First-principles data

PBE run on HfFe₂BaO₆ (R3), (10-10) plane strained biaxially by -1% (remark: doubtful) finished: CBM effective mass = 6.67 m₀
SevenNet-l3i5 (machine-learned potential) run on alpha′-FeCo, +0.8% strain applied along the [001] axis finished: strain energy = 0.022 meV/atom, σ_uniaxial (tensile > 0) = 0.077 GPa
PBEsol run on WTi₃Si₄ (Pmmm) finished: E_f = -0.46 eV per atom
rev-vdW-DF2 run on CsCl-type TlI finished: K_0 = 21 GPa; vs experiment: TlI (Cmcm): bulk modulus = 17.1 GPa
EDIP (force field) run on Si (Ia-3), +2% biaxial strain in the (001) plane finished: strain energy = 2.499 meV/atom, average of the two in-plane principal stresses (tension taken as positive) = 1.108 GPa
PBE+D3(BJ) run on ordered WS₁.₅Se₀.₅ (P3m1) finished: volume per atom = 18.0 A^3/atom
PBE run on SnCrO₃ (R3) (remark: not the ground state) finished: net spin moment = 0.00 μ_B/atom
PBEsol run on Ni₃Pd₂CoFe₂ (C2/m), (010) plane strained biaxially by +1.6% (remark: doubtful) finished: strain along the (010) plane normal = -0.924 %
PBEsol+D3 run on In₂Zn₂O₅ (P6₃/mmc), (0001) plane strained biaxially by +1% finished: calculated band gap = 0.81 eV; vs experiment: In2Zn2O5 (phase not stated): band gap = 2.8 eV (n-type conducting)
PBE run on hcp Li (P63/mmc), +3.6% shear strain between [11-20] and [1-100] finished: density of states within about 0.2 eV of the Fermi energy = 0.488 states/eV per atom, mean magnitude of the group velocity on the Fermi surface = 7.619 10⁵ m/s, strain energy = 0.683 meV/atom, shearing stress (τ) = 0.276 GPa
PBE+D3(BJ) run on Sn4SSe5Te2 (P3m1), +2% biaxial strain in the (0001) plane finished: volume per atom = 26.8 A^3/atom
SevenNet-0 (machine-learned potential) run on CrNb₃Hf₃N₇ (Cm), (010) plane strained biaxially by -0.75% finished: volume per atom = 11.1 A^3/atom
PBE run on VPtSi (F-43m), on the lattice of VRuSi finished: calculated band gap = 0.00 eV
r2SCAN+D3(BJ) run on AlBN₂ (Pmm2) finished: volume per atom = 11.6 A^3/atom
rev-vdW-DF2 run on GeSe (P6₃mc) finished: E_f = -0.09 eV per atom; vs experiment: GeSe (Pnma): formation enthalpy = -50.3 kJ/mol (298.15 K, fluorine combustion calorimetry)
revPBE+SOC run on hexagonal MoP, (0001) plane strained biaxially by -1.6% finished: density of states within about 0.2 eV of the Fermi energy = 0.370 states/eV per atom, mean magnitude of the group velocity on the Fermi surface = 6.446 10⁵ m/s
PBEsol run on NiBi (P6₃/mmc), lattice fixed to that of BiPd finished: density of states within about 0.2 eV of the Fermi energy = 0.779 states/eV per atom, mean magnitude of the group velocity on the Fermi surface = 5.215 10⁵ m/s, maximum site-projected spin moment = 0.000 μ_B
PBE run on NbYO₄ (P2/c), initialized in the P2/c phase finished: calculated band gap = 3.41 eV; vs experiment: NbYO4 (C2/c): optical gap = 4.4 eV (luminescence excitation spectrum)
MACE-MPA-0 (machine-learned potential) run on Y₂PCl₃ (P4/mmm), (100)-plane biaxial strain: +1.5%, cell clamped out of plane finished: strain energy = 5.488 meV/atom, average of the two in-plane principal stresses (tension taken as positive) = 2.030 GPa
PBEsol run on BiSnSbTe₄, ultrathin sheet, in-plane strain: -1.5%, biaxial (remark: without LO-TO splitting) finished: ω_max(Γ) = 171 1/cm
rev-vdW-DF2 run on 2H-MoTe₂, -1% strain applied along the [11-20] axis finished: volume per atom = 25.2 A^3/atom; vs experiment: unstrained MoTe2 (P63/mmc): volume = 24.96 Å³/atom (diffraction)
PBE run on beta′-AgZn (Pm-3m), +0.5% uniaxial strain along [111] finished: cell parameter a = 3.186 Å, mass density = 8.897 g/cm3, mean distance to the closest neighbouring atom = 2.755 Å, minimum first-shell distance around Ag = 2.755 Å, largest Ag–ligand distance in the first coordination shell = 2.771 Å, mean transverse strain ε_trans = -0.151 %; vs experiment: unstrained AgZn (β', B2, Pm-3m): a = 3.16 Å (medium-temperature phase)
PBE run on Al₅InP₆ (Cm) finished: average distance from the In site to its 4 nearest neighbors = 2.532 Å
PBEsol run on AlGa₄InN₆ (P3m1), -3% strain applied along the [0001] axis finished: calculated band gap = 1.25 eV
AM05 run on In₃PAsSb (Imm2), (100) plane strained biaxially by +0.75% finished: strain energy = 1.001 meV/atom, average of the two in-plane principal stresses (tension taken as positive) = 0.723 GPa
PBE+D3(BJ)-ATM run on layered hexagonal AlN finished: low-frequency dielectric constant = 22.1; vs experiment: AlN (P63mc): static permittivity = 9.1 (zero frequency)
WC run on Ti₃TaSi₄ (Pmmm) (remark: doubtful: it includes the strain energy of another functional's geometry) finished: E_f = -0.52 eV per atom
PBEsol run on BiTaK₂O₆ (P4/mmm) finished: volume per atom = 13.6 A^3/atom
RPBE run on ZrSiO4 (Cmmm) finished: calculated band gap = 1.47 eV; vs experiment: ZrSiO4 (body-centred tetragonal, I41/amd): band gap = 6.5 eV (approximate)
PET-MAD-S 1.6 (machine-learned potential) run on HfSiC2 (Cm), -3% biaxial strain in the (001) plane, other dimensions held finished: strain energy = 35.43 meV/atom, average of the two in-plane principal stresses (tension taken as positive) = -16.88 GPa
PBEsol run on PdNa₂C₂ (P-3m1), (0001) plane strained biaxially by -1% finished: strain along the (0001) plane normal = 0.092 %
PBEsol run on Mg₂Co₃Fe₃C₂ (P4mm), lattice fixed to that of Fe₃Co₃Zn₂C₂ finished: net spin moment = 0.50 μ_B/atom